Simulation summary

PBE predicts that a free-standing 2D crystal of WSeTe (+0.8% biaxial strain in its plane) has a strain-induced change in total energy of 1.547 meV atom⁻¹ and a mean in-plane 2D stress (positive = tensile) of 0.940 N/m. As measured, SiC (P3m1) has a volume of 10.34 Å³/atom (diffraction). r²SCAN gives 15R-silicon carbide a volume per atom of 10.3 Å³/atom. PBEsol gives LiBiSn2O6 (space group P4/mmm, No. 123) (remark: doubtful) an orientationally averaged effective hole mass (harmonic average) of 1.563 m_e. GFN1-xTB (tight binding) gives TiSi4C5 (space group P3m1, No. 156) a volume per atom of 11.3 Å³/atom. PBE predicts that CdZnO2 (space group R3m) has a volume per atom of 14.6 Å³/atom. vdW-DF-C09 predicts that AlB7N8 (space group Cm, No. 8) (remark: doubtful) has an orientationally averaged effective hole mass (harmonic average) of 1.071 m_e. PBE gives wurtzite Si0.5Ge0.5 (-3% uniaxial strain along [11-20]) a strain-induced change in total energy of 9.652 meV atom⁻¹ and a uniaxial normal stress (compression negative) of -4.726 GPa. PET-OMat-S (machine-learned potential) predicts that Pd4InBi (space group P-6m2) has a volume per atom of 18.1 Å³/atom. PBE gives PtGe3Se3Te (space group P4/mmm, No. 123) (remark: doubtful: it includes the strain energy of another functional's geometry) a formation energy of -0.09 eV atom⁻¹. PBEsol gives YTiS3 (space group Pm-3m, No. 221) a length of lattice vector a of 4.612 Å, a density ρ of 3.942 g/cm^3 and a mean nearest-neighbor separation of 2.497 Å. LDA predicts that CaCl2-type CaBr2 (space group Pnnm) has an average ε∞ of 3.369 and a directionally averaged long-wavelength refractive index of 1.836. PBE predicts that TaCd3 (space group Pm-3m, No. 221) has a volume per atom of 19.9 Å³/atom.